| Crystal | Symmetry | System | Functional | Remark | Result | expt. |
|---|---|---|---|---|---|---|
| Cu4 Mo1 Ti1 | F-43m | - | PBEsol | - | ΔH_f 0.13 eV per atom | - |
| wurtzite InP | P63mc | at p = 0.5 GPa | Vashishta (force field) | without LO-TO splitting | maximum zone-center phonon frequency (no LO-TO splitting) 361 cm⁻¹ | InP (zinc blende (B3), F-43m) at ambient pressure: highest zone-centre phonon 306.9 cm⁻¹ (confocal micro-Raman) |
| PdTe2 | P-3m1 | - | MACE-MPA-0 (machine-learned potential) | without LO-TO splitting | maximum zone-center phonon frequency (no LO-TO splitting) 154 cm⁻¹ | - |
| body-centered cubic Ag | - | - | PBE | - | theoretical density 9.991 g/cm³; ⟨d_NN⟩ 2.856 Å; length of lattice vector a 3.298 Å; shortest Ag nearest-neighbor distance 2.856 Å | Ag (Fm-3m): density 10.5 g/cm³ (pure) |
| Mg1 O3 Si1 | R3c | ε_[0001] = -3%, uniaxial | PBEsol | - | V/N 8.4 Å3/atom | unstrained Mg1 O3 Si1 (Pbca): volume 10.40 Å³/atom (diffraction) |
| Hf1 O4 Si4 Zr3 | I4mm | - | r2SCAN | - | theoretical density 6.622 g/cm³; ⟨d_NN⟩ 2.236 Å; length of lattice vector a 4.659 Å; lattice parameter c 14.52 Å; mean distance between the O site and its first-shell neighbors 2.493 Å | - |
| Fe2CoNiB4 | Pm | - | PBE | - | net spin moment 0.16 μB per atom | - |
| Cu1 O3 Sn1 | R-3 | - | PBE | not the ground state | calculated bandgap energy 0.00 eV | - |